Ti3Pt4 (space group No. 139), +0.8% axial strain in the [100] direction
functional: DFT (PBEsol)
min. optical phonon freq. at Γ (imag. as negative): 64.44 cm⁻¹

SrV2O6 (strontium metavanadate) (space group No. 12), under biaxial strain of +1.6% in the (010) plane
functional: mTASK
computed energy band gap: 3.5 eV

YTaGa (space group No. 129)
functional: HSE12s
computed energy band gap: 0.0 eV

Sc2Te3 (scandium(III) telluride) (space group No. 15), pressurized to 4 GPa
functional: r2SCAN meta-GGA
lattice parameter a: 7.011 Å
lattice parameter b: 12.13 Å
lattice parameter c: 6.962 Å
volumetric mass density: 5.621 g/cm3
nearest-neighbor distance averaged over all atoms: 2.858 Å
min. Te–1NN distance: 2.849 Å
expt.: Sc2Te3 (phase not stated) at ambient pressure: density = 5.29 g/cm³

Hf3Nb5Ru4 (space group No. 139)
functional: HISS
density of electronic states g(E) within roughly 0.4 eV on either side of the Fermi level: 0.361 states/eV per atom
mixing energy relative to Hf2Ru and Nb2Ru in the P4/mmm structure: 43.74 meV atom⁻¹

Co4Rh (space group I4/m), +2% biaxial strain in the (001) plane
functional: DFT-LDA
total magnetic moment per atom: 1.5 μB/atom

MgHgBe2Te4 (space group P3m1)
functional: rMGGAC
electron effective mass m*: 0.55 m_0

L11 PtCu (space group No. 166), under biaxial strain of +1.5% in the (11-20) plane
functional: HSE06 hybrid DFT
cell volume per atom: 14 A^3/atom

Ga5P2As2Sb (space group R3m), -0.5% biaxial strain in the (10-10) plane
functional: PBEsol0+SOC
computed Eg^dir: 1.032 eV
E_strain: 0.585 meV atom⁻¹
avg. in-plane stress (+ = tension): -0.850 GPa

Sc5Rh (space group C2/m)
functional: PET-MAD-S 1.6 (machine-learned potential)
cell volume per atom: 22 A^3/atom

ordered Ge0.3Si0.7 (space group No. 160), under biaxial strain of +1.5% in the (0001) plane
functional: Tersoff (force field)
remark: without LO-TO splitting
maximum zone-center phonon frequency (no LO-TO splitting): 512 cm⁻¹
expt.: Ge0.3Si0.7 (alloy, Fd-3m): highest zone-centre phonon = 499 cm⁻¹ (film, Raman)

TiNb2B4 (space group No. 71)
functional: DFT (PBEsol)
formation energy from the elements: -1.0 eV per atom